Computed values

## D03 Fe3Ga (space group Fm-3m)
r2SCAN-L results
DOS spin polarization near EF: -50.09 %
max. atomic spin moment ms: 2.473 Bohr magnetons
measured: ordered moment 1.7 μB (for Fe)

## Co2Cu5(1 0 0) (space group #71), slab thickness = 3.7 Å
MS0 results
remark: doubtful
DOS spin polarization near EF: -40.22 %

## CoNiCu6(11-20) (space group #160), slab thickness = 6.2 Å
DFT (PBEsol) results
remark: doubtful
DOS spin polarization near EF: -50.70 %

## Ba2CuZn (space group #194), Fe-on-Cu substitution, 1-in-8 replacement
DFT-LDA results
remark: doubtful
DOS spin polarization near EF: -12.97 %
total magnetization of the cell: 2.328 Bohr magnetons

## VAl12(0 0 1) (space group #204), slab thickness = 3.8 Å
hybrid DFT (HSE06) results
remark: doubtful
DOS spin polarization near EF: 5.07 %

## Pt2Ni3Cu5 (space group #187), Au-on-Ni substitution (site 2 of 2), x_Au = 11.1%
vdW-DF2 results
remark: doubtful
DOS spin polarization near EF: -1.80 %
total magnetization of the cell: 0.162 Bohr magnetons
max. atomic spin moment ms: 0.033 Bohr magnetons

## TaNbWVS8 (space group #25)
r2SCAN+D3(BJ)-ATM results
remark: doubtful
DOS spin polarization near EF: -20.94 %

## Zr2Co12P7 (space group #174)
DFT (PBEsol) results
remark: doubtful: the average over energy may be far from the value at the Fermi level itself, and can even change the other way
DOS spin polarization near EF: -15.76 %

## B2 VRu (space group Pm-3m), Lu substituting for V, 12.5% Lu
MS0 results
remark: doubtful
DOS spin polarization near EF: 52.08 %
total magnetization of the cell: 5.468 Bohr magnetons
max. atomic spin moment ms: 1.166 Bohr magnetons

## ErCu2Si2 (space group I4/mmm), (100) surface, 5.9 Å film
DFT (PBEsol) results
DOS spin polarization near EF: -74.88 %
max. atomic spin moment ms: 2.602 Bohr magnetons

## FeRh2Al8(0 0 1) (space group #71), slab thickness = 5.3 Å
DFT (r2SCAN) results
remark: not the ground state; doubtful
DOS spin polarization near EF: -9.57 %

## Cu3Au-type MnPt3, Co-on-Mn substitution, 1-in-8 replacement
SOGGA results
DOS spin polarization near EF: 12.83 %
total magnetization of the cell: 32.58 Bohr magnetons
max. atomic spin moment ms: 3.690 Bohr magnetons

## MgVF6 (space group #148), O-on-F substitution, 1-in-24 replacement
DFT (r2SCAN) results
remark: doubtful
DOS spin polarization near EF: 72.69 %

## MgSc3S (space group #221), Fe-on-Mg substitution, 1-in-8 replacement
hybrid DFT (HSE06) results
DOS spin polarization near EF: 2.44 %
total magnetization of the cell: 1.565 Bohr magnetons
max. atomic spin moment ms: 3.824 Bohr magnetons

## SrPdMnGe2 (space group #119), neutral Mn-on-Pd antisite defect, supercell size: 25 atoms
DFT (r2SCAN) results
remark: doubtful: the run may have ended in a false, metastable or unconverged electronic or spin state
DOS spin polarization near EF: 19.14 %
total magnetization of the cell: 22.49 Bohr magnetons

## MnCo2Si (space group #123), neutral Co monovacancy, supercell size: 32 atoms
GAM results
remark: doubtful: the average over energy may be far from the value at the Fermi level itself, and can even change the other way
DOS spin polarization near EF: 21.93 %

## FePt3Ni4 (space group Immm), (010) surface, 5.6 Å film
DFT-LDA results
remark: doubtful
DOS spin polarization near EF: -44.44 %

## ScFeAl2(1 1 0) (space group #123), slab thickness = 4.1 Å
DFT (r2SCAN) results
remark: doubtful
DOS spin polarization near EF: -25.29 %

## Fe2Pt(0 0 1) (space group #141), slab thickness = 16.9 Å
EV93 results
remark: doubtful
DOS spin polarization near EF: -68.51 %

## FeCo2Ni2(11-20) (space group #160), slab thickness = 3.7 Å
DFT (r2SCAN) results
remark: doubtful
DOS spin polarization near EF: -63.01 %

## MgFe4Sn6 (space group I-42m), (001) surface, 9.5 Å film
BEEF-vdW results
remark: doubtful
DOS spin polarization near EF: -39.78 %

## VFeSb (space group P63/mmc), (11-20) surface, 8.7 Å film
r2SCAN+rVV10 results
remark: doubtful: the run may have ended in a false, metastable or unconverged electronic or spin state
DOS spin polarization near EF: 6.27 %

## PtMn (space group P4/mmm), Ta substituting for Mn, 1 in 16
hybrid DFT (HSE06) results
DOS spin polarization near EF: -8.15 %
total magnetization of the cell: 4.97 Bohr magnetons
max. atomic spin moment ms: 4.299 Bohr magnetons

## NiCu3Al2 (space group P3m1), Si substituting for Al (site 3 of 4), 6.25% Si
DFT (PBEsol) results
DOS spin polarization near EF: -9.09 %
max. atomic spin moment ms: 0.275 Bohr magnetons